Calculated properties

Formula & Space group & System & Functional & Result & experiment \\
\hline
W$_2$SiS$_6$ & Aem2, No. 39 & - & r2SCAN+rVV10 & bulk modulus 33 GPa & - \\
(010)-oriented Ge$_3$P$_5$ surface & Cm, No. 8 & - & DFT-r2SCAN & surface energy 0.99 J/m² & - \\
PtPbS & P2$_1$3, No. 198 & temperature: 600, bands: hse06, carriers: holes, doping: 19 & strained cells' levels (r2SCAN, without spin-orbit coupling) & holes' deformation potential 2.5 eV & - \\
LaBN2 & P21 & - & r2SCAN+rVV10 & volume 13.0 Å³ per atom & LaBN2 (P-1): volume 12.64 Å³/atom (diffraction) \\
ordered Ba$_{0.125}$Sr$_{0.875}$AcGaTiO$_6$ & F$\bar{4}$3m, No. 216 & spin polarization neglected & PBE0 & density 7.37 g/cm³ & - \\
Hf$_6$MgN$_8$ & Fm$\bar{3}$m, No. 225 & - & r2SCAN, from the optical spectrum & plasma energy of the free electrons 5.34 eV & - \\
Nb$_2$CaO$_4$ & Pbcm, No. 57 & - & DFT-r2SCAN & volume 12.6 Å³ per atom & volume 12.55 Å³/atom (diffraction) \\
Co$_2$Ba$_3$F$_{12}$ & Pn$\bar{3}$m, No. 224 & element: F & an NMR calculation (GIPAW in r2SCAN-L) & span of ¹⁹F's shielding 488 ppm & - \\
NaGeS & P$\bar{3}$m1, No. 164 & - & r2SCAN with spin-orbit coupling & band gap by r2SCAN with spin-orbit coupling 0.03 eV & - \\
(001)-oriented WB$_2$ surface & Pmmn, No. 59 & - & DFT-r2SCAN & surface energy 3.18 J/m² & - \\
Cd4Mn5SbTe8 & I-4m2 & - & r2SCAN+rVV10 & density 5.31 g/cm³; energy above competing phases 80 meV/atom; cohesive energy 2.95 eV/atom; states at Fermi level 0.26 per eV per atom & - \\
defect chalcopyrite In$_2$ZnTe$_4$ & - & carriers: both & DFT-HSE06 & electron mass in HSE06, in the lightest direction 0.14 mₑ; electron mass in HSE06, in the heaviest direction 0.19 mₑ; density-of-states mass of the electrons in HSE06 0.15 mₑ; assured density-of-states mass of the electrons in HSE06 0.14 mₑ; complexity factor of the electrons in HSE06 0.9; assured complexity factor of the electrons in HSE06 0.9 & - \\
Ca4Ti2Ta3N9 & P2/m & - & DFT-r2SCAN & width of the hyperbolic range of photon energy 0.00 eV; chroma C* 10; lightness L* 54; redness a* -8; yellowness b* -6; least plasma energy over polarisations 1.60 eV & - \\
KAsP$_2$O$_7$ & P$\bar{1}$, No. 2 & - & DFT-r2SCAN & magnetic moment 0.00 μB per atom & - \\
Mn$_2$Sb$_2$O$_7$ & P3$_1$, No. 144 & - & r2SCAN+U & formation energy -1.82 eV per atom & - \\
In$_2$Se$_3$ & P6$_3$mc, No. 186 & - & DFT-HSE06 & least vertical distance from the electrons' band to the next, near its edge, in HSE06, up to 5 eV 0.00 eV; limited density-of-states mass of the electrons in HSE06 1.34 mₑ & - \\
wurtzstannite SnZnAg$_2$S$_4$ & - & - & DFT-r2SCAN & volume 23.0 Å³ per atom & - \\
(0001)-oriented Mo$_8$Hg$_3$Se$_{16}$ surface & R3m, No. 160 & - & r2SCAN+rVV10 & surface energy 0.19 J/m² & - \\
(120)-oriented KGeNbO$_5$ surface & P2$_1$/c, No. 14 & - & DFT-r2SCAN & surface energy 0.87 J/m² & - \\
SbTe2 & C2/m & - & r2SCAN+rVV10 & computed band gap 0.33 eV & - \\
Al2SiO5 & I41/amd & - & DFT-HSE06 & computed band gap 7.50 eV & Al2SiO5 (Pnma): band gap 9.1 eV (single crystal, XPS valence edge plus core-level electron energy loss onset) \\
(101)-oriented ordered In$_{0.75}$Ga$_{0.25}$S surface & Pm, No. 6 & - & r2SCAN+rVV10 & surface energy 0.65 J/m² & - \\
(20$\bar{1}$)-oriented Sr$_3$Ge$_2$N$_2$ surface & P2$_1$/m, No. 11 & - & r2SCAN+rVV10 & work function 2.94 eV & - \\
(001)-oriented Bi$_3$BaO$_4$SeBr surface & P4/nmm, No. 129 & - & DFT-r2SCAN & surface energy 0.30 J/m² & - \\